Simulation summary

1. alpha-quartz silica (P3221), (0001) face, 18.4 Å thin film: PBE+D3 ionization potential 8.38 eV [measured: SiO2 (amorphous): ionisation energy 9.4 eV]
2. MnPdGe (P-62m): r2SCAN volume 15.0 Å³/atom [measured: volume 15.17 Å³/atom (diffraction)]
3. Mn2GaAlSn2 (P4mm): r2SCAN lattice constant a 4.232 Å, lattice constant c 6.228 Å
4. Ta3Mn3Sb2 (Pmm2), neutral Ta on the Sb site (site 1 of 2), simulation box of 32 atoms: r2SCAN density of states within about 0.4 eV of the Fermi level 0.824 states/eV per atom, spin polarisation near the Fermi level -2.63 %, net spin moment of the cell 31.32 μB, largest spin moment on one atom 3.358 μB